{"formula": "Y2Sc3N5", "sg": "Immm", "case": "(010) surface, 7.0 Å film", "xc": "GGA-PBEsol", "mean NN distance [angstrom]": 2.236, "slab thickness between the outermost nuclei [angstrom]": 4.729, "minimum nearest-neighbour distance [angstrom]": 2.129}
{"formula": "BiRuO3", "sg": "R3c", "case": "Pd substituting for Ru, 25% Pd", "xc": "GGA-PBEsol", "DOS within ~0.4 eV of EF [states/eV per atom]": 0.532}
{"formula": "Ge2Si5C", "sg": "I-4", "case": "Mg substituting for Si (next to 4 Si), 1 in 20", "xc": "r²SCAN", "energy of substitution [eV]": 2.5}
{"formula": "Ga2AlInO6", "sg": "Cm", "xc": "GGA-PBEsol", "computed band-gap energy [eV]": 2.3}
{"formula": "Pb2MgMoO6", "sg": "I4/m", "xc": "GGA-PBEsol", "static dielectric constant κ": 182}
{"formula": "(11-20)-oriented ordered GaP0.5Sb0.5 surface", "sg": "No. 156", "case": "6.2 Å slab", "xc": "GGA-PBE", "ionisation energy [eV]": 5.0}
{"formula": "As1 C2 Mn2 Na6 O14 P1", "sg": "No. 6", "xc": "GGA-PBEsol", "volume per atom [Å3/atom]": 12}
{"formula": "Ga2TeSe", "sg": "Cm", "case": "sheet, 1 layer", "xc": "DFT-LDA", "computed band-gap energy [eV]": 1.3, "observed": "GaTe0.5Se0.5 (alloy, monoclinic, C2/m): band gap 1.8 eV (nanostructure, photoluminescence)"}
{"formula": "Al4 N3 P1", "case": "2D sheet", "xc": "DFT-LDA", "EA [eV]": 3.3}
{"formula": "ScSbSeTe2", "sg": "R3m", "case": "P substituting for Te (next to 3 Sc), 1 in 14", "xc": "DFT-LDA", "remark": "doubtful: it includes the strain energy of another functional's geometry", "energy of substitution [eV]": 1.3}
{"formula": "wurtzite InN", "sg": "P63mc", "case": "(11-20) surface, 7.2 Å film", "xc": "r²SCAN", "EA [eV]": 4.8, "observed": "InN (P63mc): electron affinity 5.8 eV (approximate value)"}
{"formula": "Ni1 Rh4 Y1", "sg": "No. 65", "xc": "SevenNet-l3i5 (machine-learned potential)", "bulk modulus B0 [GPa]": 181}
{"formula": "Cd1 Cs1 N2 Y1", "sg": "No. 16", "xc": "GGA-PBEsol", "mass density [g/cm^3]": 4.791, "mean NN distance [angstrom]": 2.495, "cell length a [angstrom]": 5.913, "cell length b [angstrom]": 6.144, "c [angstrom]": 6.911, "mean nearest-neighbour (NN) distance of cesium for a coordination number of 6 [angstrom]": 3.370}
{"formula": "(10-10)-oriented wurtzite GaP surface", "sg": "No. 186", "case": "6.6 Å slab", "xc": "HSE06@PBE", "ionisation energy [eV]": 5.7, "observed": "GaP (F-43m): ionisation energy 5.86 eV"}
{"formula": "TaWN2", "sg": "Pmm2", "xc": "r²SCAN", "DOS within ~0.4 eV of EF [states/eV per atom]": 0.375}
{"formula": "Pb2SSe", "sg": "R-3m", "case": "(11-20) surface, 4.3 Å film", "xc": "GGA-PBEsol", "computed minimum direct band gap [eV]": 1.841, "observed": "bulk PbS0.5Se0.5 (alloy, Fm-3m): band gap 0.33 eV (300 K)"}
{"formula": "(001)-oriented Cl1 K1 O4 surface", "sg": "No. 62", "case": "11.2 Å slab", "xc": "GGA-PBE", "ionisation energy [eV]": 7.4}
{"formula": "Al1 Sb1", "sg": "No. 216", "xc": "GGA-PBEsol", "linear birefringence (e-ray index minus o-ray index)": 0.000}
{"formula": "Cd1 Sb1", "sg": "No. 61", "xc": "PET-OMat-S (machine-learned potential)", "ΔEf [eV per atom]": 0.0, "observed": "formation enthalpy -14.4 kJ/mol (298 K)"}
{"formula": "Ir2PtAl4", "sg": "C2/m", "xc": "GGA-PBE", "mean nearest-neighbour (NN) distance of iridium for a coordination number of 8 [angstrom]": 2.604, "mean nearest-neighbour (NN) distance of platinum for a coordination number of 8 [angstrom]": 2.624}
{"formula": "(110)-oriented face-centered cubic Sn surface", "case": "6.8 Å slab", "xc": "BLYP", "remark": "doubtful: it includes the strain energy of another functional's geometry", "γ_surf [J m⁻²]": 0.0, "observed": "Sn (I41/amd): mean surface energy 0.685 J/m² (in Sn vapour, wire stretching)"}
{"formula": "NiSe", "sg": "R3m", "case": "neutral Se-on-Ni antisite, 30-atom cell, Se-rich", "xc": "LAK", "remark": "doubtful: it includes the strain energy of another functional's geometry", "energy of formation [eV]": 3.4}
{"formula": "CsCl-type CoAl", "xc": "GGA-PBE", "DOS within ~0.2 eV of EF [states/eV per atom]": 0.409, "Fermi velocity averaged over the Fermi surface [10⁵ m/s]": 2.914}
{"formula": "ordered In0.5Ga0.5Se", "sg": "No. 164", "case": "2D sheet, 3 ML", "xc": "PBEsol+D3(BJ)", "remark": "doubtful", "ionisation energy [eV]": 5.4}
{"formula": "Mo1 Nb1 O6 V2", "sg": "No. 146", "xc": "GGA-PBEsol", "remark": "doubtful", "cell length a [angstrom]": 4.841, "c [angstrom]": 15.23}
{"formula": "(10-10)-oriented hcp Tc surface", "case": "7.1 Å slab", "xc": "rev-vdW-DF2", "work function [eV]": 4.8, "observed": "Tc (P63/mmc): work function 4.58 eV (polycrystal)"}
{"formula": "AlGa2B3N6", "sg": "Cm", "xc": "GGA-PBEsol", "volume per atom [Å3/atom]": 8}
{"formula": "(100)-oriented Co1 Rh1 surface", "sg": "No. 59", "case": "7.8 Å slab", "xc": "SevenNet-0 (machine-learned potential)", "γ_surf [J m⁻²]": 2.1}
{"formula": "CSi2", "sg": "P3m1", "case": "neutral C vacancy (site 1 of 2), 24-atom cell, C-rich", "xc": "MACE-MPA-0 (machine-learned potential)", "remark": "doubtful: the cells may differ in a second way, such as a distortion that only some of them made, so their differences needn't come from the stated change", "energy of formation [eV]": 1.4}
{"formula": "(001)-oriented orthorhombic PtSi surface", "case": "5.9 Å slab", "xc": "GGA-PBEsol", "work function [eV]": 4.7, "observed": "PtSi (Pnma): work function 4.97 eV"}
{"formula": "Bi1 Sb3 Se3 Te3", "sg": "No. 8", "case": "neutral missing Se atom (next to 6 Sb), 30 atoms/cell", "xc": "HSE", "computed width of the largest electronic gap close to EF [eV]": 0.531, "computed energy separation between the highest filled and lowest empty states [eV]": 0.531}
{"formula": "(10-10)-oriented Lu surface", "sg": "No. 194", "case": "18.2 Å slab", "xc": "GGA-PBE", "work function [eV]": 3.5, "observed": "Lu (P63/mmc): work function 3.3 eV (experimental value quoted from Michaelson's 1977 compilation)"}